* Zr6BSnSi in P-6, #174: revPBE volume 20.1 Å³ per atom
* Ag5CuSn2 in Pmm2, -1.5% biaxial strain in the (001) plane: MACE-MPA-0 (machine-learned potential) volume 18.4 Å³ per atom
* zirconium germanate in Cmmm, #65, ε_[100] = +2%, uniaxial: rigid-ion Morse (force field) volume 11.1 Å³ per atom [experimental value: unstrained ZrGeO4 (I41/a): volume = 10.41 Å³/atom (diffraction)]
* CdFe2O4 in I41/amd: r2SCAN meta-GGA volume 11.8 Å³ per atom
* CoV2RuO6 in R3, #146, +1% isotropic strain within the (0001) plane: MACE-MPA-0 (machine-learned potential) volume 10.6 Å³ per atom
* NaNbO2 in P63/mmc, #194: r2SCAN meta-GGA volume 11.0 Å³ per atom [experimental value: volume = 11.01 Å³/atom (diffraction)]
* NbTaAl10 in R-3, #148: r2SCAN meta-GGA volume 16.0 Å³ per atom
* Cu3V2Sb4 in P63/mmc, #194: r2SCAN meta-GGA volume 18.4 Å³ per atom